CdIn2O4 (#141), Bi replacing Cd (Bi(Cd)), substituted fraction x = 1/4
functional: DFT-HSE06
calculated max. energy gap near EF: 1.856 eV
calculated energy of the lowest unoccupied state relative to the highest occupied state: 0.000 eV

In4Ga2P5As (Cm), S substituting for P (site 2 of 5), 1 in 15
functional: r²SCAN+D3(BJ)
calculated max. energy gap near EF: 1.101 eV
calculated energy of the lowest unoccupied state relative to the highest occupied state: 0.000 eV

SO3 (#14), Sn replacing S (Sn(S)), substituted fraction x = 1/8
functional: DFT (LDA)
calculated max. energy gap near EF: 2.542 eV
calculated energy of the lowest unoccupied state relative to the highest occupied state: 0.216 eV

K3BiAs6Se12 (#147)
functional: LAK
calculated max. energy gap near EF: 1.963 eV
calculated energy of the lowest unoccupied state relative to the highest occupied state: 1.963 eV

ordered In0.125Al0.875P0.5As0.5 (#6), neutral As antisite on the Al site (As(Al)) (site 7 of 7), supercell of 32 atoms
functional: DFT-HSE06
calculated max. energy gap near EF: 0.516 eV
calculated energy of the lowest unoccupied state relative to the highest occupied state: 0.516 eV

RbNa2AuO2 (#58)
functional: DD-RSH-CAM
calculated max. energy gap near EF: 5.226 eV
calculated energy of the lowest unoccupied state relative to the highest occupied state: 5.226 eV

SiC (#156), W replacing Si (W(Si)) (site 1 of 5), substituted fraction x = 1/20
functional: mBJ
calculated max. energy gap near EF: 1.524 eV
calculated energy of the lowest unoccupied state relative to the highest occupied state: 0.000 eV
measured: undoped SiC (6H, P63mc): band gap 3.02 eV (298 K)

ordered TiCl1.5I1.5 (#38), Pb replacing Ti (Pb(Ti)), substituted fraction x = 1/8
functional: HSE06+D3(BJ)
remark: doubtful: the cells may differ in a second way, such as a distortion that only some of them made, so their differences needn't come from the stated change
calculated max. energy gap near EF: 1.209 eV
calculated energy of the lowest unoccupied state relative to the highest occupied state: 1.209 eV
total spin magnetic moment of the cell: 4 μ_B
largest on-site spin moment: 0.947 μ_B

ScMnAlS4 (Imma), neutral Sc-on-Mn antisite, 28-atom cell
functional: HSEsol
remark: doubtful: the moment doesn't fit the electron count, so bands are partly filled on this k-mesh
calculated max. energy gap near EF: 0.672 eV
calculated energy of the lowest unoccupied state relative to the highest occupied state: 0.000 eV
total spin magnetic moment of the cell: 4.5 μ_B
largest on-site spin moment: 4.507 μ_B

NiSeO3 (#62)
functional: DFT-PBEsol
remark: not the ground state
calculated max. energy gap near EF: 0.598 eV
calculated energy of the lowest unoccupied state relative to the highest occupied state: 0.598 eV

Ga3Al2N4P (#8), neutral P antisite on the Ga site (P(Ga)) (site 3 of 3), supercell of 30 atoms
functional: DFT-PBEsol
calculated max. energy gap near EF: 0.729 eV
calculated energy of the lowest unoccupied state relative to the highest occupied state: 0.729 eV

melilite-type Sr2MnGe2O7, P replacing O (P(O)) (site 2 of 3), substituted fraction x = 1/28
functional: DFT-PBEsol
calculated max. energy gap near EF: 0.520 eV
calculated energy of the lowest unoccupied state relative to the highest occupied state: 0.325 eV
measured: undoped Sr2MnGe2O7 (P-421m): band gap 3.5 eV (powder, diffuse reflectance)

zinc-blende ZnSe, Pb replacing Zn (Pb(Zn)), 12.5% Pb substitution
functional: DFT-HSE06
calculated max. energy gap near EF: 0.392 eV
calculated energy of the lowest unoccupied state relative to the highest occupied state: 0.392 eV
measured: undoped ZnSe (zincblende, F-43m): band gap 2.71 eV (300 K)

Ba2BiNbO6 (#87), Zr replacing Nb (Zr(Nb)), substituted fraction x = 1/4
functional: rVV10
calculated max. energy gap near EF: 2.002 eV
calculated energy of the lowest unoccupied state relative to the highest occupied state: 0.000 eV
measured: Ba2BiNbO6 (double perovskite, R-3): band gap 2.8 eV (film, 300 K, UV-vis-NIR absorption)

tetragonal perovskite SrHfO3
functional: r²SCAN+D3(BJ)
calculated max. energy gap near EF: 4.730 eV
calculated energy of the lowest unoccupied state relative to the highest occupied state: 4.730 eV
measured: SrHfO3 (cubic perovskite, Pm-3m): band gap 6.1 eV

Rb2CdFCl3 (#71), Na replacing Rb (Na(Rb)), substituted fraction x = 1/10
functional: DFT-HSE06
calculated max. energy gap near EF: 4.921 eV
calculated energy of the lowest unoccupied state relative to the highest occupied state: 4.921 eV